compound; symmetry; case; theory; remark; result; measured
Re4As6S3; R3m; +1% uniaxial strain along [11-20]; GGA-PBEsol; doubtful; density of states within about 0.4 eV of the Fermi energy 0.102 states/eV per atom; -
Ag₄Al₃Cu₃; Amm2, No. 38; at 10 GPa; rev-vdW-DF2; -; density of states within about 0.2 eV of the Fermi energy 0.252 states/eV per atom; -
FeLi₂P₂Se₆; P312, No. 149; -; PET-OMat-S (machine-learned potential); -; "single-crystal elastic constant C44 11.51 GPa; Voigt-Reuss-Hill Poisson ratio ν_VRH 0.271; aggregate compressional wave velocity VP 3.708 km/s; transverse wave speed cT in a polycrystalline solid 2.078 km/s; elastic Debye temperature θD 244.8 K"; -
CoW₅; Cmmm, No. 65; at 5 GPa; GGA-PBEsol; -; "cell length a 3.152 angstrom; unit cell dimension b 12.93 angstrom; length of lattice vector c 4.334 angstrom; crystal density 18.39 g/cm^3; mean nearest-neighbour distance 2.635 angstrom; shortest W nearest-neighbour distance 2.633 angstrom"; -
ordered GaSe₀.₇₅S₀.₂₅; P3m1, No. 156; -; PBE+D3(BJ); -; atomic volume 23.7 Å³/atom; -
O₅WZr; P1, No. 1; -; GGA-PBE; -; calculated bandgap energy 1.96 eV; -
GeSi2N4; P21/m; +2% biaxial strain in the (001) plane; PET-OMat-S (machine-learned potential); -; "strain energy 10.93 meV/atom; average of the two in-plane principal stresses (tension taken as positive) 7.579 GPa"; -
ordered Hf₀.₂₅Zr₀.₇₅O₂; P4̄m2, No. 115; -; B3LYP; -; calculated Eg^dir 6.062 eV; -
GaSSeTl; P3m1, No. 156; +0.75% biaxial strain in the (0001) plane; PET-OMAD-S+D3(BJ) (machine-learned potential); -; atomic volume 24.5 Å³/atom; -
BeO₄Te; I4̄, No. 82; -; MACE-MPA-0 (machine-learned potential); -; atomic volume 14.8 Å³/atom; -
Zn2TeSe; P-4m2; +0.5% biaxial strain in the (100) plane; WC; -; calculated Eg^dir 0.671 eV; unstrained ZnSe0.5Te0.5 (alloy, F-43m): band gap 2.3 eV
BaHf₂O₆Sr; P4/mmm, No. 123; -; LDA; -; CBM effective mass 0.45 mₑ; -
NbO₄Sc; P4̄m2, No. 115; at 6 GPa; GGA-PBEsol; -; "minimum optical phonon frequency ω_min at the Γ point (imaginary modes negative) -128.4 cm-1; average ε∞ 6.889"; -
GeO₂Zn; P3m1, No. 156; -; B3LYP; -; calculated Eg^dir 2.033 eV; -
Ge₃Si₂Sn; I4̄m2, No. 119; -; GGA-PBEsol; doubtful: it includes the strain energy of another functional's geometry; formation energy per atom 0.07 eV atom⁻¹; -
NaTl-type LiZn; Fd3̄m, No. 227; -; PET-OMAD-S (machine-learned potential); without LO-TO splitting; highest optical phonon frequency at Γ 411 cm-1; -
As₂Br₂PtTa; Pm, No. 6; -; PBE+D3(BJ); -; density of states within about 0.2 eV of the Fermi energy 0.364 states/eV per atom; -
beta-InSe; -; -; PBE+D3(BJ); -; calculated Eg^dir 0.358 eV; band gap 1.27 eV (300 K, optical absorption)
GaS; -; ultrathin sheet, +2.4% biaxial strain in its plane; r²SCAN; -; "strain energy 10.80 meV/atom; mean normal membrane stress (tension positive) 2.549 N/m"; -
ordered Sc₀.₈In₀.₂N; C2/m, No. 12; -1% biaxial strain in the (001) plane; GGA-PBEsol; -; "hole eff. mass (directional harmonic avg.) 0.540 mₑ; strain energy 3.339 meV/atom; average of the two in-plane principal stresses (tension taken as positive) -4.598 GPa"; -
hexagonal GaP; -; -; GGA-PBE; -; "single-crystal elastic constant C33 174.0 GPa; single-crystal elastic constant C44 41.75 GPa; Voigt-Reuss-Hill Poisson ratio ν_VRH 0.228; calculated Vickers hardness (empirical relation) 7.664 GPa; aggregate compressional wave velocity VP 5.992 km/s; transverse wave speed cT in a polycrystalline solid 3.557 km/s"; "GaP (F-43m): Poisson's ratio 0.31 (single crystal), longitudinal speed of sound 6.32 km/s (298 K), transverse speed of sound 3.75 km/s; GaP (zincblende, F-43m): Knoop hardness 945 kgf/mm²"
Li₄N₂Sr; I4₁/amd, No. 141; -1.5% biaxial strain in the (001) plane; r²SCAN; -; calculated bandgap energy 1.42 eV; -
B2 RuTa; -; -; PW91; -; "density of states within about 0.2 eV of the Fermi energy 1.566 states/eV per atom; mean Fermi velocity ⟨vF⟩ 3.333 10⁵ m/s"; -
MgPbSSe; P6̄m2, No. 187; -; GGA-PBE; -; hole eff. mass (directional harmonic avg.) 0.550 mₑ; -